Q: What does DFT-r2SCAN give for α-aluminum(III) oxide?
A: The volume is 8.5 Å³ per atom.
In experiments on Al2O3 (R-3c), the volume is 8.47 Å³/atom (diffraction).

Q: What does DFT-r2SCAN give for the magnesium nickel germanide MgNiGe (space group F-43m)?
A: The volume is 15.9 Å³ per atom.
Experiment gives MgNiGe (Pnma) a volume of 15.25 Å³/atom (293 K, diffraction).

Task: estimate the DFT-PBE result for the potassium lithium yttrium hydride K<sub>4</sub>Li<sub>2</sub>Y<sub>3</sub>H<sub>10</sub> (space group I4mm).
Answer: volume 18.7 Å³ per atom

Task: estimate the DFT-r2SCAN result for GdRe<sub>4</sub>GeSi (space group Cmmm).
Answer: volume 16.3 Å³ per atom

Q: What does DFT-r2SCAN give for GdAuAl3 (space group P4/nmm)?
A: The volume is 19.7 Å³ per atom.

Task: estimate the r²SCAN+rVV10 result for the cobalt manganese telluride CoMnTe<sub>2</sub> (space group Pccm).
Answer: volume 26.6 Å³ per atom

Task: estimate the r²SCAN+D4 result for GeTe<sub>2</sub> (germanium ditelluride) (space group Pc).
Answer: volume 31.1 Å³ per atom

Task: estimate the DFT-r2SCAN result for the yttrium iridium silicide YIr<sub>3</sub>Si<sub>2</sub> (space group P6/mmm).
Answer: volume 16.1 Å³ per atom

Q: What does r²SCAN+rVV10 give for the cesium sodium antimonide Cs<sub>4</sub>Na<sub>5</sub>Sb<sub>3</sub> (space group P-43m)?
A: The volume is 41.4 Å³ per atom.

Task: estimate the DFT-r2SCAN result for Tl<sub>2</sub>SiXeF<sub>6</sub> (space group I4/mmm).
Answer: volume 19.4 Å³ per atom

Task: estimate the r²SCAN+U result for the chromium ruthenium chloride CrRuCl<sub>6</sub> (space group R3).
Answer: volume 23.6 Å³ per atom

Q: What does r²SCAN+rVV10 give for Y(OH)2I (space group P21/m)?
A: The volume is 14.2 Å³ per atom.

Q: What does DFT-r2SCAN give for the uranium manganese carbide UMnC<sub>2</sub> (space group Pnma)?
A: The volume is 11.8 Å³ per atom.

Q: What does DFT-r2SCAN give for LiAuS (space group Fddd)?
A: The volume is 19.1 Å³ per atom.
Experiment gives it a volume of 18.69 Å³/atom (153 K, diffraction).

Task: estimate the DFT-PBE result for the potassium tin antimonide KSnSb (space group P6<sub>3</sub>mc).
Answer: volume 38.2 Å³ per atom
When KSnSb (P63mc) is measured, the volume is 35.89 Å³/atom (diffraction).

Task: estimate the r²SCAN+U+rVV10 result for As1 Br5 Mn4 (space group I4$_{1}$/a).
Answer: volume 29.2 Å³ per atom